| Formula | Space group | System | Theory | Remark | Result | measured |
|---|---|---|---|---|---|---|
| Sn4Se5S3 | Cm | - | HSE06@PBE | - | calculated smallest direct gap 1.099 eV | - |
| Ga4As3Sb | Amm2 | - | GFN1-xTB (tight binding) | - | bulk modulus 56 GPa | - |
| wurtzite GaP | P6_3mc | (11-20) plane strained biaxially by +4.5% | LDA | - | calculated band gap 0.70 eV | GaP (P63mc): band gap = 2.19 eV (nanostructure, film, 10 K, photoluminescence excitation) |
| MnNbAs2 | P-3m1 | on the lattice of MnNbSb2 | PBE | - | net magnetic moment 0.95 μB/atom | - |
| tetragonal YOCl | P4/nmm | +4.5% biaxial strain in the (110) plane, other dimensions held | rVV10 | - | calculated smallest direct gap 4.669 eV | - |
| hexagonal Y2O3 | P-3m1 | - | PBEsol | - | elastic constant C33 181.4 GPa; elastic constant C44 87.15 GPa | - |
| LaLuF6 | P2/m | [010] axis strained uniaxially by +0.8% | HSE06@PBE | doubtful: the result may have an error that comes from the set-up or the analysis | calculated band gap 11.09 eV | - |
| ZrGe2SiO8 | Imm2 | under 4 GPa pressure | r²SCAN | - | hole mass (harmonic mean over directions) 1.527 m_e | - |
| K2SeO | P6_3mc | - | PBE0@PBE | - | calculated smallest direct gap 2.953 eV | - |
| HfZrSn2O8 | I-4 | - | LDA | - | volume 11.1 Å³/atom | - |
| ScGa3O6 | Cm | +3% (001) biaxial strain, out-of-plane dimension fixed | r²SCAN | - | mean distance to the nearest neighbour 1.897 Å; shortest distance from O to its first shell of neighbours 1.827 Å; longest distance from O to its first shell of neighbours 2.088 Å | - |
| NbW2MoS8 | P3m1 | -0.5% biaxial strain in the (0001) plane | GFN1-xTB (tight binding) | doubtful: it relaxed to a cell whose proportions differ from the given one's by over 8% | volume 16.9 Å³/atom | - |
| Ba3ZrHf2O9 | P4/mmm | - | vdW-DF2 | doubtful | hole mass (harmonic mean over directions) 1.248 m_e | - |
| Mn3Co6Ga2Sn | P-3m1 | uniaxially strained by -3.6% along [0001], zero transverse strain | PBEsol | - | density of states within about 0.4 eV of the Fermi level 0.521 states/eV per atom; largest spin moment on one atom 2.801 μB; uniaxial stress, positive in tension -16.86 GPa | - |
| Ba2TiMnO6 | Fm-3m | - | PBEsol | not the ground state | lowest optical phonon at the zone centre (negative if imaginary) -90.90 cm⁻¹ | - |
| Ba3HfSn2S9 | Cmmm | - | r²SCAN | - | formation energy -1.47 eV/atom | - |
| Zr5CuSn3 | P63/mcm | -2% uniaxial strain along [11-20] | PBEsol | - | density of states within about 0.4 eV of the Fermi level 0.748 states/eV per atom; energy relative to the unstrained cell 5.585 meV/atom; uniaxial stress, positive in tension -4.185 GPa | - |
| GeBi3InTe7 | P3m1 | - | rVV10 | - | density 6.935 g/cm³; mean distance to the nearest neighbour 3.088 Å; lattice constant a 4.432 Å; lattice constant c 24.04 Å; mean distance from the In site to its 6 nearest neighbours 3.105 Å | - |
| Mo3Cr3Ge2 | R32 | - | r²SCAN | - | density of states within about 0.2 eV of the Fermi level 0.630 states/eV per atom | - |
| Ta2Se5 | Pmm2 | - | PBE | - | volume 26.6 Å³/atom | - |
| Zr3VC4 | Pm-3m | (110) plane strained biaxially by +2% | r²SCAN | - | volume 12.5 Å³/atom | - |
| stannite Cu2CdSnSe4 | - | [110] axis strained uniaxially by +2% | PET-MAD-S 1.6+D3(BJ) (machine-learned potential) | - | energy relative to the unstrained cell 1.663 meV/atom; uniaxial stress, positive in tension 1.108 GPa | - |
| SnGeSi | Pm | - | HSEsol | doubtful: the step to a band edge, which was taken from another method's bands, may not hold here | calculated smallest direct gap 0.340 eV | - |
| Hf4TiCN4 | R3m | -4.5% (10-10) biaxial strain, out-of-plane dimension fixed | PBE | - | mean distance to the nearest neighbour 2.157 Å; shortest distance from Hf to its first shell of neighbours 2.150 Å; longest distance from Hf to its first shell of neighbours 2.280 Å | - |
| PbSrHf2O6 | Amm2 | cell parameters taken from BaSrHf2O6 | HSE06@PBE | - | calculated band gap 4.89 eV | - |
| Lu3InN4 | I4/mmm | - | PBEsol | - | shear modulus (Hill average) 129.1 GPa; Young's modulus (Hill average) 313.0 GPa; elastic constant C11 354.2 GPa; elastic constant C12 90.05 GPa; elastic constant C13 102.1 GPa | - |
| GaAlNP | P3m1 | - | PBE | doubtful | shear modulus (Hill average) 61.48 GPa; Young's modulus (Hill average) 154.5 GPa; elastic constant C11 185.4 GPa; elastic constant C12 61.79 GPa; elastic constant C13 54.47 GPa; elastic constant C33 246.1 GPa | - |
| Li2NiCo3O8 | R3m | at 6 GPa | PBEsol | - | density of states within about 0.4 eV of the Fermi level 0.613 states/eV per atom; spin polarisation near the Fermi level 16.01 %; largest spin moment on one atom 1.440 μB | - |
| MnFePtNi | P4mm | (110) plane strained biaxially by -2.4% | LDA | - | density of states within about 0.2 eV of the Fermi level 0.994 states/eV per atom; mean Fermi velocity 2.827 10⁵ m/s; spin polarisation near the Fermi level -25.53 %; largest spin moment on one atom 3.125 μB | - |
| L12 PtAu3 | - | [111] axis strained uniaxially by -1% | RPBE | doubtful: the k-mesh, or the interpolation on it, may be too coarse | density of states within about 0.2 eV of the Fermi level 0.457 states/eV per atom; mean Fermi velocity 6.812 10⁵ m/s | - |
| Sc5InN6 | P2/m | [010] axis strained uniaxially by +2% | PBE | - | volume 11.9 Å³/atom | - |
| PbCaTi2O6 | R3m | (0001) plane strained biaxially by -3% | PBEsol | - | volume 11.5 Å³/atom | - |